formula  space group  case  functional  remark  calculated band gap [eV]  measured
tetragonal thorium oxytelluride  P4/nmm, tetragonal  -  HSE06, corrected for spin-orbit coupling  it relaxed far from the starting structure  1.05  optical gap 1.45 eV (at an unstated temperature, by optical absorption, on a single crystal)
Cs3Sb2I9  P-3m1  on the r2SCAN+rVV10 structure  DD-RSH-CAM with spin-orbit coupling  -  2.15  band gap 2.04 eV (2D layered, approximate)
helvine (Be₃Mn₄O₁₂SSi₃)  -  -  PBE0  -  5.48  -
monoclinic cobalt diphosphide  P2₁/c, monoclinic  structure relaxed at the r²SCAN level  HISS  -  0.79  band gap 0.34 eV (powder, temperature dependence of resistivity)
1:2 ordered perovskite barium magnesium tantalate  -  structure relaxed at the r²SCAN level  G₀W₀@r2SCAN  -  5.43  -
cubic barium stannate  -  structure relaxed at the r²SCAN level  r2SCAN with spin-orbit coupling  -  1.57  band gap 3.1 eV (perovskite)
CaMn2O4  Pbcm  -  RPBE  -  2.13  -
rocksalt tin telluride  Fm-3m, cubic  based on the r²SCAN-rVV10 crystal structure  mBJ  -  0.20  band gap 0.18 eV (NaCl type, 300 K)
monoclinic CuIn₃K₂Se₆  C2/c, monoclinic  -  r2SCAN0  -  2.90  -
cubic cobalt diselenide  Pa-3, cubic  -  r2SCAN  -  0.00  band gap 0 eV (pyrite, a metal, no gap)
monoclinic EuGeK₂Se₅  P2₁/c, monoclinic  -  r2SCANh  -  1.20  band gap 1.84 eV (monoclinic)
monoclinic potassium lead chloride  P2₁/c, monoclinic  -  HSE06+D3  it relaxed far from the starting structure  4.60  band gap 4.79 eV (monoclinic)
Cs2KMnF6  Fm-3m  -  vdW-DF2  -  0.45  -
chalcopyrite cadmium germanium phosphide  I-42d, tetragonal  -  HSE06  -  1.67  band gap 1.72 eV (chalcopyrite, 300 K, direct, undoped)
CuFeS2  I-42d  on the r2SCAN structure  G₀W₀@r2SCAN  -  0.78  band gap 0.53 eV (chalcopyrite, 298 K)
Bi7O5F11  C2  -  r2SCANh  -  5.31  band gap 4.05 eV (UV-vis diffuse reflectance)
cotunnite-type lead bromide  -  based on the r²SCAN-rVV10 crystal structure  G₀W₀@HSE06  -  4.88  optical gap 3.97 eV (8 K, polarized reflectance)
monoclinic B₃Cd₄GdO₁₀  Cm, monoclinic  structure relaxed at the r²SCAN level  HSE06  -  3.71  -
triclinic iron pyroborate  P-1, triclinic  r2SCAN+U relaxed structure  LC-ωPBE  -  9.44  band gap 3.6 eV (absorption edge from diffuse reflectance)
cubic BaTiO3  Pm-3m  -  optB86b-vdW  -  1.81  band gap 3.41 eV (thermal gap from high-temperature equilibrium conductivity (above 600 C), conductivity minimum vs PO2)
EuCdGeSe4  Ama2  -  r2SCAN0  -  2.90  band gap 2.25 eV
tetragonal ClNa₃O₄W  P4/nmm, tetragonal  structure relaxed at the r²SCAN level  G₀W₀@HSE06  -  8.03  -
dwornikite (NiSO₄·H₂O)  -  -  r2SCANh  -  5.00  -
LiH  Fm-3m  -  PBE0  -  4.63  -
8H hexagonal perovskite Ba₄LiO₁₂Ta₃  -  -  HSE06  -  4.73  -
orthorhombic lithium manganese phosphate  Pnma, orthorhombic  -  r2SCANh  -  4.85  -
Bi4Ge3O12  I-43d  -  HSEsol  -  4.97  band gap 4.1 eV (eulytite, 298 K, approximate)
Er-211 (Er211)  -  -  PBE0  4f levels left out  4.56  -
spinel germanium nitride  -  structure relaxed at the r²SCAN level  HISS  -  4.04  -
brucite (magnesium hydroxide)  -  -  r2SCAN0  -  7.62  -
orthorhombic europium manganite  -  -  r2SCAN0  -  3.10  -
2H-molybdenum diselenide  P6₃/mmc, hexagonal  based on the r²SCAN-rVV10 crystal structure  LC-ωPBE  -  5.38  band gap 1.1 eV (2H, indirect, bulk)